Simulation summary

Compound	Space group	Case	Functional	Result	experimental value
rhombohedral Tl2Hg(SeO3)2	R-3m, rhombohedral	-	r²SCAN	V/N 17 Å3/atom	-
cubic double perovskite Sr2AlNbO6	-	temperature: 600, bands: hse06, doping: 21	r²SCAN's bands fitted to HSE06's (with spin-orbit coupling)	bandgap of the input band structure (HSE06 with spin-orbit coupling, negative if the bands overlap) 4.48 eV	-
tetragonal CsRbBr6	I422, tetragonal	-	r²SCAN	ρ 3.64 g cm⁻³; signed distance to the hull of all other phases (positive above) 29 meV per atom; cohesive energy of the solid 2.23 eV atom⁻¹	-
trigonal NaScCu2P2	P-3m1, trigonal	-	GGA-PBEsol	electrical resistivity at 300 K 29 μΩ·cm	-
cubic TlSe	Fm-3m, cubic	-	GGA-PBEsol	V/N 26 Å3/atom	TlSe (I4/mcm): volume 28.02 Å³/atom (diffraction)
tetragonal LiSc4Ru2Al	P4/mmm, tetragonal	-	r²SCAN	formation enthalpy -0.5 eV atom⁻¹	-
orthorhombic RaNiO2	Cmcm, orthorhombic	-	r²SCAN+rVV10	V/N 16 Å3/atom	-
orthorhombic SrGeN2	P2_12_12_1, orthorhombic	-	r²SCAN	V/N 14 Å3/atom	-
Pd2Tl	P63/mmc	-	r²SCAN	formation enthalpy -0.2 eV atom⁻¹	-
thortveitite-type Zn2P2O7	-	-	r²SCAN	ρ 4.28 g cm⁻³; signed distance to the hull of all other phases (positive above) 10 meV per atom; cohesive energy of the solid 4.87 eV atom⁻¹	Zn2P2O7 (α, C2/c): density 4.1 g/cm³ (directly measured density)
cubic Ni3InH	Pm-3m, cubic	-	r²SCAN	formation enthalpy -0.1 eV atom⁻¹	-
orthorhombic ZrGeTe4	Cmc2_1, orthorhombic	-	r²SCAN+D4	formation enthalpy -0.6 eV atom⁻¹	-
monoclinic (NO2)H4F5	C2, monoclinic	-	HSE	calculated VBM–CBM gap 5.6 eV	-
LiTa(BO3)2	R-3	-	HSE06, on the structure from r²SCAN	optical dielectric constant ε∞ calculated with HSE06 3.37	-
trigonal ZrBrCl	P-3m1, trigonal	-	vdW-DF-cx	ρ 5.00 g cm⁻³; signed distance to the hull of all other phases (positive above) 9 meV per atom	-
Na5(CN2)2(N3)	I4/mmm	-	the Bethe-Salpeter equation (on r²SCAN's bands)	BSE binding energy of the lowest singlet exciton 1.661 eV; energy difference ΔE between the lowest bright exciton and the lowest singlet state 1015 meV; total oscillator strength f_tot of the first bright exciton 1.68 per nm³; lowest bright exciton oscillator strength for optimally polarised light 2.5 per nm³; exciton singlet–triplet splitting 1111.7 meV	-
tetragonal Ca2Sb	I4/mmm, tetragonal	-	optB86b-vdW	V/N 31 Å3/atom	Ca2Sb (I4mm): volume 30.04 Å³/atom (diffraction)
KIr2Ge2	I4/mmm	-	r²SCAN	formation enthalpy -0.4 eV atom⁻¹	-
triclinic TaNbS6	P-1, triclinic	-	r²SCAN+rVV10	average electron effective mass 0.58 mₑ	-
orthorhombic TiGeO4	P2_12_12, orthorhombic	-	r²SCAN	static dielectric constant κ 30	-
Li2BaAg2Bi2	R-3m	-	linear response in PBEsol	electron-phonon coupling strength 0.20	-
tetragonal ZrAsTe	P4/nmm, tetragonal	-	r²SCAN+rVV10	solar absorptance of a flat surface 48 %; plasmonic figure of merit −ε′/ε″ at 633 nm 0.00; optical reflectance for 633 nm light 51 %	-
trigonal K4B3N3	P321, trigonal	-	r²SCAN	smallest principal plasma frequency ħω_p 1.24 eV; solar absorptance of a flat surface 18 %; plasmonic figure of merit −ε′/ε″ at 532 nm 4.13; optical reflectance for 532 nm light 80 %; luminous transmittance in daylight (10 nm film) 95 %; ΔR between polarizations at 532 nm 8 points	-
rhombohedral HgIn3	R-3m, rhombohedral	-	r²SCAN	ρ 8.63 g cm⁻³; cohesive energy of the solid 1.93 eV atom⁻¹; Fermi-level density of states 0.39 per eV per atom	-
tetragonal ZrNi2P2	I4/mmm, tetragonal	-	GGA-PBEsol	formation enthalpy -1.0 eV atom⁻¹	-
KGeBrF2	P21	-	HSE	calculated VBM–CBM gap 4.7 eV	-
cubic Ca2NiRhH6	Fm-3m, cubic	-	phonons alone in r²SCAN, at 300 K	mean free path of conduction electrons at 300 K with the r2SCAN meta-GGA 53.0 nm	-
orthorhombic LiIO2F2	Cmcm, orthorhombic	-	HSE	calculated direct gap Eg^dir 5.89 eV	-
monoclinic RbNaTiO3	C2/c, monoclinic	-	r²SCAN+rVV10	magnetic moment per atom 0.0 μB/atom	-
orthorhombic NaBO2	Cmc2_1, orthorhombic	-	r²SCAN+rVV10	formation enthalpy -2.4 eV atom⁻¹	NaBO2 (R-3c): formation enthalpy -975.7 kJ/mol (298 K)
orthorhombic Ba2BiInSe5	Cmc2_1, orthorhombic	-	HSE06+D3	formation enthalpy -1.4 eV atom⁻¹	-
tetragonal Li2Zn4O5	I-4, tetragonal	-	r²SCAN	average electron effective mass 0.32 mₑ	-